Simulation summary

| Crystal | Symmetry | Case | experiment | Method | Remark | Result |
|---|---|---|---|---|---|---|
| PdInAgCu | P4mm, #99 | - | - | r²SCAN+D3(BJ)-ATM+SOC | - | density of states within about 0.2 eV of the Fermi level 0.306 states/eV per atom; mean Fermi velocity 9.092 10⁵ m/s |
| HHgOF | Pnma, #62 | - | - | AM05 | - | lowest optical phonon at the zone centre (negative if imaginary) 22.95 cm⁻¹ |
| SrFePtP₂ | I4̄m2, #119 | - | - | LAK | - | volume 18.4 Å³/atom |
| Cu₂InCoSe₄ | I4̄2m, #121 | - | - | PBEsol | - | transverse speed of sound in a polycrystal 1.836 km/s; elastic Debye temperature 221.5 K |
| LuGdO₄ | Cm, #8 | - | - | TM | - | net moment 1.17 μB/atom |
| Al3PAs2 | Imm2 | at 8 GPa | - | PBEsol | - | volume 20.2 Å³/atom |
| ZnIn₂GeO₆ | R3, #146 | - | - | rMS-RPBEl | - | mean electron mass 0.18 m_e |
| CdLaYAl | F4̄3m, #216 | - | - | PET-MAD-S 1.6 (machine-learned potential) | - | lowest optical phonon at the zone centre (negative if imaginary) 89.82 cm⁻¹ |
| ordered Si₀.₅Ge₀.₅ | P6̄m2, #187 | - | Si0.5Ge0.5 (diamond-type random alloy, Fd-3m): highest zone-centre phonon 490 cm⁻¹ (film, 300 K, Raman scattering) | PBEsol | without LO-TO splitting | top optical phonon 463 cm-1 |
| Rb₄BeP₂ | R3̄m, #166 | - | - | r2SCAN | - | mean electronic relative permittivity 4.051; long-wavelength refractive index (mean over directions) 2.013 |
| Ag₂ThAu₂Se₄ | C2/m, #12 | - | - | PBEsol | without LO-TO splitting | top optical phonon 182 cm-1 |
| SrGe4Se2S3 | Immm | - | - | HSE06 | - | calculated smallest direct gap 1.036 eV |
| VSe₂ | P6₃mc, #186 | - | - | LDA | - | density of states within about 0.2 eV of the Fermi level 0.787 states/eV per atom; spin polarisation near the Fermi level -1.37 %; largest spin moment on one atom 0.370 μB |
| ordered Ga₀.₈₇₅Al₀.₁₂₅S | P3m1, #156 | uniaxial strain ε = -1% along [112̄0] | - | PET-MAD-S 1.6+D3(BJ) (machine-learned potential) | without LO-TO splitting | top optical phonon 449 cm-1 |
| B2 CoAl | - | under biaxial strain of +1% in the (111) plane | - | MS2 | - | density of states within about 0.2 eV of the Fermi level 0.396 states/eV per atom; mean Fermi velocity 2.668 10⁵ m/s; energy relative to the unstrained cell 1.329 meV/atom; mean in-plane stress, positive in tension 4.533 GPa |
| Ni₃In₂Bi | P6/mmm, #191 | - | - | SCAN+rVV10 | - | volume 17.3 Å³/atom |
| BaCo₂Sb₂ | Fmmm, #69 | - | - | PBEsol | - | volume 22.0 Å³/atom |
| TiCu5Sb | P4/mmm | - | - | WC | - | energy of formation 0.18 eV/atom |
| ordered Sn₀.₁₂₅Ge₀.₁₂₅Si₀.₇₅ | Pmm2, #25 | sheared by +4.5% between the [010] and [001] axes | - | HSE06 | - | calculated smallest direct gap 0.781 eV; energy relative to the unstrained cell 9.726 meV/atom; shear stress 3.145 GPa |
| SiSTe | R3̄m, #166 | under biaxial strain of +0.75% in the (0001) plane | - | optB86b-vdW | - | density of states within about 0.2 eV of the Fermi level 0.373 states/eV per atom; energy relative to the unstrained cell 1.372 meV/atom; mean in-plane stress, positive in tension 1.226 GPa |
| Li₃InAl₂S₆ | I4̄, #82 | - | - | PBEsol | - | bulk modulus 45 GPa |
| K₂ThSnS₄ | P2/m, #10 | - | - | PET-MAD-S 1.6 (machine-learned potential) | - | bulk modulus 38 GPa |
| KNa₂As | Fm3̄m, #225 | - | - | LDA | - | elastic constant C44 20.16 GPa; Poisson's ratio (Hill average) 0.237; longitudinal speed of sound in a polycrystal 4.116 km/s; transverse speed of sound in a polycrystal 2.417 km/s; elastic Debye temperature 280.1 K |
| Ag₂SiSe₃ | Cmc2₁, #36 | - | - | r2SCAN | - | hole mass (harmonic mean over directions) 0.749 m_e; highest zone-centre vibration of the computed cell 450.2 cm⁻¹ |
| Ti₃Ir₂NiAl₃ | P6̄2m, #189 | - | - | PBEsol | without LO-TO splitting | top optical phonon 372 cm-1 |
| ScPdGa | P-6m2 | - | - | LDA | - | energy of formation -0.86 eV/atom |
| BTe | P-3m1 | - | - | SG4 | - | calculated smallest direct gap 2.456 eV |
| Ti₄CuZn | P4/mmm, #123 | - | - | PBEsol | - | volume 15.3 Å³/atom |
| BSi₂As | I4̄2d, #122 | under biaxial strain of -0.5% in the (100) plane | - | r²SCAN+SOC | - | calculated band gap 0.19 eV |
| MgCd2ZnTe4 | Amm2 | - | - | PBEsol | without LO-TO splitting | top optical phonon 257 cm-1 |
| FeCd2Ag | P4/mmm | - | - | MACE-MPA-0 (machine-learned potential) | without LO-TO splitting | top optical phonon 182 cm-1 |
| layered hexagonal MgMoN₂ | - | uniaxial strain ε = +1.6% along [112̄0] | - | r2SCAN | - | calculated band gap 0.75 eV |